| crystal | space group | system | method | IP [eV] | measured |
|---|---|---|---|---|---|
| BaZnO2 | P3121 | (01-12) surface, ending in O over O and Zn, from the bulk band edges | HSE06 | 5.84 | - |
| AgAuF4 | I4/mcm | (100) surface, ending in 2 F over AgAu, from the bulk band edges | HSE06 | 8.20 | - |
| Sr4Hf3SnO12 | P-1 | (001) surface, ending in Sr2O2 over 2 O and HfSn, from the bulk band edges | r²SCAN | 4.45 | - |
| Sr2ZnTeO6 | C2/m | (001) surface, ending in half a plane of Zn over O, from the bulk band edges | r²SCAN | 5.34 | - |
| YCu2O4 | I41/a | (101) surface, ending in O over YO, from the bulk band edges | HSE06 | 6.28 | - |
| TaNbO5 | Cc | (20-1) surface, ending in O over O, O, Ta, half a plane of O and Nb, from the bulk band edges | HSE06 | 10.46 | - |
| tetragonal SrTiO3 | I4/mcm | (001) surface, ending in SrO over TiO2, from the bulk band edges | r²SCAN | 3.77 | SrTiO3 (cubic perovskite, Pm-3m): ionisation energy 7.5 eV ((001) face, photoelectron spectroscopy) |
| C₁₄H₂₀CuN₄O₁₂Zn | P-1 | (-111) slab, top layer H, then H, O, H₂O₂, H and C₂H, from the bulk band edges | r²SCAN+rVV10 | 4.71 | - |
| Cu₂InAlSe₃S | P1 | (01-1) slab, top layer Cu, then S, from the bulk band edges | HSE06 | 5.96 | - |
| rhombohedral lanthanum iron oxide | R-3c | (10-14) slab, top layer O, then LaFeO, from the bulk band edges | HSE06 | 6.53 | - |
| orthorhombic barium digermanide | - | (101) slab, top layer 2 Ge, then Ba, from the bulk band edges | r²SCAN | 3.97 | - |
| Ge₄TeSe₃ | Pmn2₁ | (010) slab, top layer Ge, then GeTeSe, from the bulk band edges | r²SCAN+rVV10 | 4.48 | - |